First-principles data

With GGA-PBE, we obtain for 2H-CuInO2 (+0.8% biaxial strain parallel to (11-20)) an average volume per atom of 14 Å³ per atom. When unstrained CuInO2 (R-3m) is measured, the volume is 13.60 Å³/atom (diffraction). Calculations on tetragonal SnO2 in I4/m (uniaxially strained by +1.6% along [001]) with GGA-PBE yield a total energy per atom referenced to zero strain of 2.634 meV atom⁻¹ and an axial stress under uniaxial loading (tensile positive) of 3.435 GPa. Calculations on trigonal Al2SbAs in P3m1 with PBE+D3(BJ) yield a hole conductivity effective mass (directional harmonic mean) of 0.233 mₑ, an arithmetic mean of the Voigt and Reuss shear moduli of 32.50 GPa, a Young's modulus (Voigt–Reuss–Hill average) of 82.85 GPa, an elastic constant C11 of 108.5 GPa and an elastic constant C12 of 41.72 GPa. With MACE-MPA-0+D3(BJ) (machine-learned potential), we obtain for rhombohedral LuScAl2O6 in R3 an arithmetic mean of the Voigt and Reuss shear moduli of 97.40 GPa, a Young's modulus (Voigt–Reuss–Hill average) of 242.6 GPa, an elastic constant C11 of 371.6 GPa, an elastic constant C12 of 167.4 GPa, an elastic constant C13 of 82.64 GPa and an elastic constant C33 of 170.0 GPa. Calculations on tetragonal Sr2HfZrO6 in I4/m with GGA-PBE yield a calculated band gap Eg of 3.9 eV. Calculations on a two-dimensional structure of LaLuGeI2 (biaxial strain ε∥ = -1.2%) with GGA-PBE (remark: doubtful) yield an ionisation energy of 4.4 eV. With WC, we obtain for wurtzite BAs (+1% biaxial strain parallel to (0001)) a calculated band gap Eg of 1.0 eV. As measured, unstrained BAs (cubic (zinc blende), F-43m) has a band gap of 1.82 eV (single crystal, 300 K, UV-visible absorption). With GGA-PBE, we obtain for CoNi2TeO6 in R3 (+3% shear strain between [11-20] and [0001]) an average nearest-neighbor distance of 1.999 Å, a min. Ni–1NN distance of 2.019 Å and a longest Ni–neighbour distance in the first coordination sphere of 2.161 Å. With r²SCAN, we obtain for ThPb3 in Pm-3m an average volume per atom of 29 Å³ per atom. Experiment gives it a volume of 28.61 Å³/atom (diffraction). With DFT-LDA, we obtain for monoclinic Pd3Ni3GeSi2 in Pm (uniaxially strained by +3% along [100]) an average DOS within approximately ±0.2 eV of the Fermi level of 0.249 states/eV per atom. Calculations on monoclinic ScInSe3 in Cm with GGA-PBEsol yield a hole conductivity effective mass (directional harmonic mean) of 0.343 mₑ. With SCAN, we obtain for trigonal CSi3 in P-3m1 an average volume per atom of 15 Å³ per atom. Calculations on rhombohedral FePO3 in R3m (-0.5% biaxial strain parallel to (0001)) with PET-OMat-S (machine-learned potential) yield an average volume per atom of 13 Å³ per atom. With GGA-PBEsol, we obtain for NiO in R-3m a unit cell dimension a of 2.923 Å, a cell parameter along the c axis of 7.092 Å, a theoretical density of 7.092 g/cm^3 and an average nearest-neighbor distance of 2.060 Å. Experiment gives it a = 4.18 Å (NaCl type, rhombohedrally distorted) and a density of 6.79 g/cm³ (trigonal, 296 K, X-ray density). Calculations on tetragonal Pt2Bi in P4/nmm (+1% biaxial strain parallel to (100)) with GGA-PBE yield a cell parameter along the c axis of 7.535 Å, a theoretical density of 16.50 g/cm^3, an average nearest-neighbor distance of 2.827 Å, a min. Pt–1NN distance of 2.789 Å, a longest Pt–neighbour distance in the first coordination sphere of 2.979 Å and a strain perpendicular to the (100) plane of -1.730 %. Calculations on orthorhombic FeIrP in Amm2 (-2% biaxial strain parallel to (001)) with PET-OMat-S (machine-learned potential) yield a total energy per atom referenced to zero strain of 7.280 meV atom⁻¹ and an average of the two in-plane principal stresses (tension taken as positive) of -4.472 GPa.